First-principles data

We ran r2SCAN meta-GGA on SnNbS2 (tin niobium sulfide) in P63/mmc, #194 and found that its plasma energy is 4.3 eV, its root mean square Fermi speed is 0.75 ×10⁶ m/s, its states of both spins at Fermi level is 0.27 per eV per atom, its electron phonon coupling lambda is 0.55, its transport electron phonon coupling is 0.59 and its phonon energy below which half of the transport coupling lies is 9.6 meV.
When TmCuAs2 in P4/nmm is calculated with r2SCAN meta-GGA, the plasma energy is 5.4 eV, the root mean square Fermi speed is 1.09 ×10⁶ m/s, the coupling weighted logarithmic mean phonon energy is 12 meV, the coupling weighted root mean square phonon energy is 14 meV, the lambda times mean square phonon energy is 94 meV² and the phonon energy below which half of lambda lies is 13 meV.
When intermetallic LaMgPd in P-62m, #189 is calculated with r2SCAN meta-GGA, the plasma energy is 3.1 eV, the root mean square Fermi speed is 0.34 ×10⁶ m/s, the coupling weighted logarithmic mean phonon energy is 9.6 meV, the coupling weighted root mean square phonon energy is 12 meV, the lambda times mean square phonon energy is 85 meV² and the phonon energy below which half of lambda lies is 9.5 meV.
When intermetallic MgZr2 in R-3m, #166 is calculated with r2SCAN meta-GGA, the plasma energy (a) is 4.1 eV and the plasma energy (c) is 1.6 eV.
We ran PBEsol+SOC on TiTa3C4 (titanium tantalum carbide) in Pm-3m, #221 and found that its plasma energy is 7.1 eV, its root mean square Fermi speed is 0.82 ×10⁶ m/s, its states of both spins at Fermi level is 0.31 per eV per atom, its electron phonon coupling lambda is 0.62, its transport electron phonon coupling is 0.79 and its phonon energy below which half of the transport coupling lies is 20 meV.
We ran r2SCAN meta-GGA on intermetallic CaTaIr2Al in I-4m2, #119 and found that its plasma energy is 3.7 eV, its root mean square Fermi speed is 0.37 ×10⁶ m/s, its coupling weighted logarithmic mean phonon energy is 12 meV, its coupling weighted root mean square phonon energy is 17 meV, its lambda times mean square phonon energy is 150 meV² and its phonon energy below which half of lambda lies is 12 meV.
When YAlGe (yttrium aluminum germanide) in Cmcm, #63 is calculated with r2SCAN meta-GGA, the plasma energy is 4.2 eV, the root mean square Fermi speed is 0.70 ×10⁶ m/s, the coupling weighted logarithmic mean phonon energy is 20 meV, the coupling weighted root mean square phonon energy is 22 meV, the lambda times mean square phonon energy is 140 meV² and the phonon energy below which half of lambda lies is 20 meV.
We ran r2SCAN meta-GGA on Ti3B4 in Immm and found that its plasma energy is 4.1 eV, its root mean square Fermi speed is 0.46 ×10⁶ m/s, its states of both spins at Fermi level is 0.30 per eV per atom, its electron phonon coupling lambda is 0.22, its transport electron phonon coupling is 0.25 and its phonon energy below which half of the transport coupling lies is 39 meV.
When Ca2Rh2Al in Immm is calculated with r2SCAN meta-GGA, the plasma energy is 4.9 eV, the root mean square Fermi speed is 0.65 ×10⁶ m/s, the states of both spins at Fermi level is 0.43 per eV per atom, the electron phonon coupling lambda is 0.26, the transport electron phonon coupling is 0.27 and the phonon energy below which half of the transport coupling lies is 12 meV.
When Heusler ScPd2Sn in Fm-3m is calculated with PBEsol+SOC, the plasma energy is 4.3 eV, the root mean square Fermi speed is 0.53 ×10⁶ m/s, the states of both spins at Fermi level is 0.44 per eV per atom, the electron phonon coupling lambda is 0.75, the transport electron phonon coupling is 0.95 and the phonon energy below which half of the transport coupling lies is 6.6 meV. Experimentally, it has an electron–phonon coupling constant of 0.52 (polycrystal, by McMillan's formula, inverted McMillan formula from Tc and the Debye temperature).
We ran r2SCAN meta-GGA on intermetallic ZrRh4Zn2Al in P4/mmm, #123 and found that its plasma energy (a) is 3.9 eV and its plasma energy (c) is 4.2 eV.
We ran r2SCAN meta-GGA on delta-AuSn in P63/mmc and found that its plasma energy is 7.4 eV, its root mean square Fermi speed is 1.23 ×10⁶ m/s, its states of both spins at Fermi level is 0.32 per eV per atom, its electron phonon coupling lambda is 0.55, its transport electron phonon coupling is 0.57 and its phonon energy below which half of the transport coupling lies is 5.6 meV.
When intermetallic Pr7Pt3 in P63mc, #186 is calculated with r2SCAN meta-GGA, the plasma energy (a) is 1.8 eV and the plasma energy (c) is 2.0 eV.
We ran r2SCAN meta-GGA on Cu2Cd Laves phase in P63/mmc and found that its plasma energy is 7.0 eV, its root mean square Fermi speed is 0.89 ×10⁶ m/s, its states of both spins at Fermi level is 0.34 per eV per atom, its electron phonon coupling lambda is 0.29, its transport electron phonon coupling is 0.29 and its phonon energy below which half of the transport coupling lies is 12 meV.
When intermetallic CaGa2 in P63/mmc, #194 is calculated with r2SCAN meta-GGA, the plasma energy is 1.9 eV, the root mean square Fermi speed is 0.59 ×10⁶ m/s, the coupling weighted logarithmic mean phonon energy is 16 meV, the coupling weighted root mean square phonon energy is 19 meV, the lambda times mean square phonon energy is 34 meV² and the phonon energy below which half of lambda lies is 17 meV.
We ran r2SCAN meta-GGA on intermetallic LaPd2Al3 in P6/mmm, #191 and found that its plasma energy (a) is 5.8 eV and its plasma energy (c) is 5.1 eV.
When SrPdAs in P63/mmc is calculated with r2SCAN meta-GGA, the plasma energy is 4.7 eV, the root mean square Fermi speed is 0.57 ×10⁶ m/s, the coupling weighted logarithmic mean phonon energy is 11 meV, the coupling weighted root mean square phonon energy is 13 meV, the lambda times mean square phonon energy is 87 meV² and the phonon energy below which half of lambda lies is 10 meV.
We ran DFT (PBEsol) on L12 Ni3Pt and found that its plasma energy (carriers by spin, majority) is 4.9 eV, its states at Fermi level (carriers by spin, majority) is 0.30 per eV per atom, its electron phonon coupling lambda (carriers by spin, majority) is 0.12, its transport electron phonon coupling (carriers by spin, majority) is 0.11, its plasma energy (carriers by spin, minority) is 4.6 eV and its states at Fermi level (carriers by spin, minority) is 1.61 per eV per atom.
When SrRu2P2 in I4/mmm is calculated with r2SCAN meta-GGA, the plasma energy (a) is 4.0 eV and the plasma energy (c) is 3.4 eV.
When intermetallic Sm2Pd2Cd in P4/mbm, #127 is calculated with r2SCAN meta-GGA, the plasma energy (a) is 3.9 eV and the plasma energy (c) is 3.5 eV.
When Pd5B2 (palladium boride) in C2/c, #15 is calculated with r2SCAN meta-GGA, the plasma energy is 4.3 eV, the root mean square Fermi speed is 0.54 ×10⁶ m/s, the coupling weighted logarithmic mean phonon energy is 17 meV, the coupling weighted root mean square phonon energy is 27 meV, the lambda times mean square phonon energy is 220 meV² and the phonon energy below which half of lambda lies is 14 meV.
We ran r2SCAN meta-GGA on intermetallic LaMg4Ga3 in P4/mmm, #123 and found that its plasma energy is 4.4 eV, its root mean square Fermi speed is 0.73 ×10⁶ m/s, its states of both spins at Fermi level is 0.32 per eV per atom, its electron phonon coupling lambda is 0.26, its transport electron phonon coupling is 0.25 and its phonon energy below which half of the transport coupling lies is 13 meV.
When intermetallic PrCuIn in P-62m, #189 is calculated with r2SCAN meta-GGA, the plasma energy is 2.9 eV, the root mean square Fermi speed is 0.34 ×10⁶ m/s, the states of both spins at Fermi level is 0.62 per eV per atom, the electron phonon coupling lambda is 0.43, the transport electron phonon coupling is 0.46 and the phonon energy below which half of the transport coupling lies is 10 meV.
We ran PBEsol+SOC on intermetallic CaAu in Cmcm, #63 and found that its plasma energy is 4.7 eV, its root mean square Fermi speed is 0.51 ×10⁶ m/s, its states of both spins at Fermi level is 0.78 per eV per atom, its electron phonon coupling lambda is 0.36, its transport electron phonon coupling is 0.35 and its phonon energy below which half of the transport coupling lies is 7.9 meV.
We ran PBEsol+SOC on PtSnSi in R-3m and found that its plasma energy is 6.5 eV, its root mean square Fermi speed is 0.91 ×10⁶ m/s, its states of both spins at Fermi level is 0.38 per eV per atom, its electron phonon coupling lambda is 0.67, its transport electron phonon coupling is 0.68 and its phonon energy below which half of the transport coupling lies is 8.1 meV.
We ran r2SCAN meta-GGA on HfAsS in Immm, #71 and found that its plasma energy is 1.9 eV, its root mean square Fermi speed is 0.41 ×10⁶ m/s, its states of both spins at Fermi level is 0.16 per eV per atom, its electron phonon coupling lambda is 0.31, its transport electron phonon coupling is 0.34 and its phonon energy below which half of the transport coupling lies is 13 meV.
When Zr2CN in P4/mmm, #123 is calculated with r2SCAN meta-GGA, the plasma energy is 6.2 eV, the root mean square Fermi speed is 0.89 ×10⁶ m/s, the coupling weighted logarithmic mean phonon energy is 37 meV, the coupling weighted root mean square phonon energy is 46 meV, the lambda times mean square phonon energy is 1100 meV² and the phonon energy below which half of lambda lies is 33 meV.
We ran r2SCAN meta-GGA on SrPd4B (strontium palladium boride) in Pnma, #62 and found that its plasma energy is 3.3 eV, its root mean square Fermi speed is 0.51 ×10⁶ m/s, its coupling weighted logarithmic mean phonon energy is 15 meV, its coupling weighted root mean square phonon energy is 26 meV, its lambda times mean square phonon energy is 140 meV² and its phonon energy below which half of lambda lies is 13 meV.
We ran r2SCAN meta-GGA on Sc3ZnO in Pm-3m and found that its plasma energy is 3.0 eV, its root mean square Fermi speed is 0.37 ×10⁶ m/s, its states of both spins at Fermi level is 0.42 per eV per atom, its electron phonon coupling lambda is 0.20, its transport electron phonon coupling is 0.22 and its phonon energy below which half of the transport coupling lies is 27 meV.
When NiAs-type IrSn in P63/mmc, #194 is calculated with r2SCAN meta-GGA, the plasma energy is 6.5 eV, the root mean square Fermi speed is 0.92 ×10⁶ m/s, the states of both spins at Fermi level is 0.37 per eV per atom, the electron phonon coupling lambda is 0.35, the transport electron phonon coupling is 0.36 and the phonon energy below which half of the transport coupling lies is 9.0 meV.
When intermetallic La2IrIn8 in P4/mmm, #123 is calculated with r2SCAN meta-GGA, the plasma energy (a) is 5.1 eV and the plasma energy (c) is 3.1 eV.
When CaZn2Al2 in I4/mmm is calculated with r2SCAN meta-GGA, the plasma energy (a) is 6.5 eV and the plasma energy (c) is 6.0 eV.